Computed values

Compound & Symmetry & System & Functional & Remark & Result & experiment \\
\hline
Zn2SSe & Pmn21 & - & Stillinger-Weber (force field) & - & average volume per atom 21 Å^3/atom & - \\
Ga2AlP2As & I-4m2 & - & PBE & - & conduction-band effective mass 0.11 m_e & - \\
GeTa4C4Sn & P3m1 & - & r²SCAN & - & average volume per atom 16 Å^3/atom & - \\
fcc Ir & Fm-3m & - & SCAN & - & mean density of states in a window of roughly ±0.2 eV centred on EF 0.765 states/eV per atom; mean magnitude of the group velocity on the Fermi surface 8.839 10⁵ m/s & - \\
tungsten arsenide W2As3 & C2/m & uniaxial strain ε = +0.8% along [100] & r2SCAN+rVV10 & - & mean density of states in a window of roughly ±0.2 eV centred on EF 0.349 states/eV per atom & - \\
PtCo3CuAl3 intermetallic & P4mm & - & PET-OMat-S (machine-learned potential) & - & bulk modulus B0 175 GPa & - \\
β-TeO3 & - & biaxially strained by -1.5% in the (0001) plane & PBEsol & - & lowest zone-centre optic mode frequency (negative when imaginary) 196.3 cm⁻¹; relative permittivity εr (electronic contribution, averaged over directions) 5.285; orientationally averaged refractive index in the long-wavelength limit 2.299 & - \\
Mg2Cd2Zn3O7 & R3m & -1.2% biaxial strain in the (0001) plane & SevenNet-0 (machine-learned potential) & - & average volume per atom 13 Å^3/atom & - \\
LuNi5 intermetallic & P6/mmm & biaxially strained by +2.4% in the (11-20) plane & PBEsol & - & lattice parameter along the a axis 4.825 Å; cell parameter along the c axis 3.991 Å; density 9.879 g/cm3; average distance from each atom to its closest neighbor 2.441 Å; min. Ni–1NN distance 2.337 Å; longest Ni bond length in the first coordination shell 2.450 Å & unstrained LuNi5 (P6/mmm): a = 4.834, c = 3.969 Å (diffraction) \\
gallium antimonide GaSb & Immm & - & PBEsol & doubtful: differences from other cells or methods may come from unequal k-meshes, smearings or other settings & bulk modulus B0 63 GPa & GaSb (F-43m): bulk modulus = 57 GPa \\
WPtPd intermetallic & Imm2 & biaxially strained by -2.4% in the (001) plane & PET-OMAD-S (machine-learned potential) & - & strain energy Es 30.26 meV per atom; mean biaxial stress (tension positive) -13.99 GPa & - \\
atokite (Pd3Sn) & - & uniaxial strain ε = -0.5% along [111] & rev-vdW-DF2 & without LO-TO splitting & ω_max(Γ) 201 cm⁻¹ & - \\
sodium silver iodide Na2AgI3 & P-3m1 & biaxially strained by -0.8% in the (0001) plane & PBEsol & - & average volume per atom 30 Å^3/atom & - \\
Ba2ZnB6O12 & R-3 & - & SevenNet-0 (machine-learned potential) & without LO-TO splitting & ω_max(Γ) 1483 cm⁻¹ & - \\
gallium aluminum oxide GaAl3O6 & R3 & biaxially strained by +0.75% in the (11-20) plane & PBEsol & - & lattice parameter along the a axis 4.854 Å; cell parameter along the c axis 13.22 Å; density 4.584 g/cm3; average distance from each atom to its closest neighbor 1.876 Å; min. Al–1NN distance 1.866 Å; longest Al bond length in the first coordination shell 2.001 Å & - \\
vacancy-ordered double perovskite Cs2PdI6 & - & - & PBEsol & - & average volume per atom 39 Å^3/atom & - \\
KLaHfSnO6 & F-43m & - & BLYP & doubtful: it includes the strain energy of another functional's geometry & E_f -2.6 eV atom⁻¹ & - \\
Ag2GaAlO4 & C2/m & at 15 GPa & HSE06@PBE & - & calculated Eg 2.1 eV & - \\
face-centered cubic Pt & - & - & GFN1-xTB (tight binding) & - & elastic stiffness c11 197.7 GPa; elastic stiffness c12 192.4 GPa; elastic stiffness c44 -33.40 GPa & C11 = 346.7 GPa (fcc, 298 K), C12 = 251 GPa (fcc), C44 = 76.5 GPa (fcc) \\
Nb3Mo3PtAl & R3 & - & SCAN & doubtful: it includes the strain energy of another functional's geometry & E_f -0.3 eV atom⁻¹ & - \\
Fe2Co3Ag3 & P4mm & - & PBE & - & net spin moment 1.3 μB/atom & - \\
zirconium antimonide ZrSb2 & Fddd & -2.25% (100) biaxial strain, out-of-plane dimension fixed & PBE & - & mean density of states in a window of roughly ±0.2 eV centred on EF 0.628 states/eV per atom; mean biaxial stress (tension positive) -5.351 GPa & - \\
cadmium zinc oxide CdZnO2 & P3m1 & biaxially strained by -0.5% in the (0001) plane & PBEsol & - & lattice parameter along the a axis 3.368 Å; cell parameter along the c axis 16.95 Å; density 6.273 g/cm3; average distance from each atom to its closest neighbor 2.046 Å; min. Cd–1NN distance 2.159 Å; longest Cd bond length in the first coordination shell 2.201 Å & - \\
Cd2Zn2Se2TeS & P3m1 & - & optB88-vdW & - & E_f -0.6 eV atom⁻¹ & - \\
B2NP & P-6m2 & - & HSEsol & - & calculated minimum direct band gap 0.759 eV & - \\
anti-CdI2-type Ti2O & - & biaxially strained by +1% in the (0001) plane & LDA & - & average volume per atom 12 Å^3/atom & - \\
GaAlN2 & P3m1 & +1.5% uniaxial strain along [1-100] & PET-OMat-S+D3(BJ) (machine-learned potential) & - & lowest zone-centre optic mode frequency (negative when imaginary) 181.1 cm⁻¹ & - \\
W3MoS8 & P-6m2 & - & LDA & - & calculated minimum direct band gap 1.501 eV & Mo0.25W0.75S2 (alloy, P63/mmc): optical gap = 1.9 eV (1 layer, reflectance contrast at room temperature) \\
hafnium tantalum niobium nitride HfTa2Nb2N5 & I4mm & - & PBEsol & - & E_f -1.3 eV atom⁻¹ & - \\
Mg2SmNd intermetallic & Fm-3m & lattice parameters set to Li2SmNd values & PBEsol & - & average distance from each atom to its closest neighbor 3.314 Å; mean distance between the magnesium site and the 8 closest atoms 3.314 Å & - \\
Mn4Sn2CN & P-3m1 & - & WC & - & average volume per atom 12 Å^3/atom & - \\
Ga2Al2N3As & P3m1 & - & r2SCAN+rVV10 & - & mean density of states in a window of roughly ±0.2 eV centred on EF 0.129 states/eV per atom & - \\